Computed values

Crystal & Space group & Case & measured & Theory & Result \\
\hline
scheelite-type BiAsO4 & - & +1% biaxial strain in the (001) plane & unstrained BiAsO4 (I41/a): volume 12.58 Å³/atom (diffraction) & DFT (PBE) & volume 13 Å³/atom \\
tetragonal SrLa2Cu2O6 & I4/mmm & -3% uniaxial strain along [100], other dimensions held & - & DFT (PBEsol) & theoretical band gap 0.0 eV \\
orthorhombic RuOS & Cmmm & - & - & vdW-DF-C09 & density of states within about 0.2 eV of the Fermi level 0.638 states/eV per atom \\
monoclinic VPtSe4 & C2/m & - & - & RPBE & net moment 0.2 μB/atom \\
NiCl2 & - & atomically thin sheet & - & hybrid DFT (HSE06) & theoretical band gap 4.2 eV \\
PbSiGe2 & P3m1 & - & - & PET-MAD-S 1.6 (machine-learned potential) & shear modulus (Hill average) 27.93 GPa; Young's modulus (Hill average) 71.81 GPa; elastic constant C11 93.84 GPa; elastic constant C12 34.84 GPa; elastic constant C13 34.29 GPa; elastic constant C33 108.7 GPa \\
tetragonal EuBi3 & P4/mmm & - & - & DFT (r2SCAN) & energy of formation -0.5 eV/atom \\
rock-salt InSb & - & - & - & DFT (PBEsol) & density of states within about 0.2 eV of the Fermi level 0.626 states/eV per atom; mean Fermi velocity 10.06 10⁵ m/s \\